DFT results

When Co2 Ru1 Si8 Ti1 [P4/mmm, No. 123] is calculated with PBEsol, the enthalpy of formation is -0.44 eV/atom.

When Mg2SnGeO6 [R3] is calculated with PBEsol (remark: doubtful), the hole eff. mass (directional harmonic avg.) is 1.918 m₀.

We ran r2SCAN on Nb2 O5 [Pbam, No. 55] and found that its ΔE relative to I4/mmm is -72.98 meV/atom.

When Co2 Ge1 Pt2 Si3 [Pm, No. 6] is calculated with r2SCAN (remark: doubtful: it includes the strain energy of another functional's geometry), the enthalpy of formation is -0.53 eV/atom.

We ran PET-OMAD-S+D3(BJ) (machine-learned potential) on Cd1 P1 Te3 [C2/m, No. 12] (-0.75% uniaxial strain along [100]) and found that its E_strain is 0.282 meV/atom and its longitudinal stress in uniaxial tension (+) or compression (−) is -0.437 GPa.

In the lab, CdS (F-43m) shows a volume of 24.81 Å³/atom (diffraction). When CdS [P63mc] is calculated with PBEsol, the volume per atom is 24.6 Å³ per atom.

When Ga1 N2 Sc1 [P3m1, No. 156] (-1% biaxial strain in the (11-20) plane) is calculated with PET-OMAD-S (machine-learned potential), the E_strain is 1.852 meV/atom and the ⟨σ∥⟩ (tension positive) is -2.282 GPa.

We ran MACE-MPA-0 (machine-learned potential) on dhcp Co [P63/mmc] and found that its lowest zone-centre optic mode frequency (negative when imaginary) is 98.92 cm⁻¹.